rev-vdW-DF2 run on orthorhombic SiSe₂ (Ibam), -0.75% equibiaxial strain in (001) (remark: without LO-TO splitting) finished: highest-frequency Γ mode without LO–TO splitting = 483 cm⁻¹; vs measured: unstrained SiSe2 (bulk chain structure of edge-sharing tetrahedra, Ibam): highest zone-centre phonon 515 cm⁻¹ (Raman)
SevenNet-l3i5+D3(BJ) (machine-learned potential) run on ordered CaBr₀.₅I₁.₅ (P3m1) (remark: without LO-TO splitting) finished: highest-frequency Γ mode without LO–TO splitting = 201 cm⁻¹
MACE-MPA-0+D3(BJ) (machine-learned potential) run on AgAl₅Se₈ (F-43m) (remark: without LO-TO splitting) finished: highest-frequency Γ mode without LO–TO splitting = 363 cm⁻¹
rigid-ion Morse (force field) run on 2H-CuAlO₂ (P6₃/mmc) (remark: without LO-TO splitting) finished: highest-frequency Γ mode without LO–TO splitting = 979 cm⁻¹; vs measured: CuAlO2 (rhombohedral delafossite, R-3m): highest zone-centre phonon 767.2 cm⁻¹ (Raman spectroscopy)
GGA-PBE run on hexagonal Li₃P, +0.5% equibiaxial strain in (11-20) (remark: without LO-TO splitting) finished: highest-frequency Γ mode without LO–TO splitting = 476 cm⁻¹
CHGNet 0.3.0+D3(BJ) (machine-learned potential) run on ZrSe₂ (P-3m1) (remark: without LO-TO splitting) finished: highest-frequency Γ mode without LO–TO splitting = 193 cm⁻¹
GGA-PBEsol run on HfTiO4 (P-4m2), on the lattice of HfZrO4 (remark: without LO-TO splitting) finished: highest-frequency Γ mode without LO–TO splitting = 636 cm⁻¹
GGA-PBEsol run on ordered In₀.₅Ga₀.₅S (Pmn2₁) (remark: without LO-TO splitting) finished: highest-frequency Γ mode without LO–TO splitting = 357 cm⁻¹
MACE-MPA-0 (machine-learned potential) run on Sr₂TiPbO₆ (Amm2) (remark: without LO-TO splitting) finished: highest-frequency Γ mode without LO–TO splitting = 691 cm⁻¹
PET-OMAD-S (machine-learned potential) run on TiHfCN (P4/mmm), uniaxial strain ε = +0.8% along [001] (remark: without LO-TO splitting) finished: highest-frequency Γ mode without LO–TO splitting = 629 cm⁻¹
MACE-MPA-0 (machine-learned potential) run on Cu3Ag3Sn2 (R3m) (remark: without LO-TO splitting) finished: highest-frequency Γ mode without LO–TO splitting = 157 cm⁻¹
PET-MAD-S 1.6 (machine-learned potential) run on GaAlBN₃ (P3m1), P = 2.5 GPa (remark: without LO-TO splitting) finished: highest-frequency Γ mode without LO–TO splitting = 1123 cm⁻¹